Calculated properties

CaPS3 (R-3, no. 148) | GLLB-SC | calculated band-gap energy: 4.98 eV
Ge6Si3C (R3m, no. 160) | GFN1-xTB (tight binding) | calculated band-gap energy: 0.00 eV
Pd-Au-Bi compound PdAuBi2 (P-3m1, no. 164), at 2 GPa | HSE06 hybrid DFT | calculated band-gap energy: 0.00 eV
2Ha-tantalum(IV) selenide, uniaxial strain ∥ [1-100]: +2.4% | HSE06+D3(BJ) | calculated band-gap energy: 0.00 eV; vs lab value: unstrained TaSe2 (P63/mmc): band gap = 0 eV (a metal, no gap)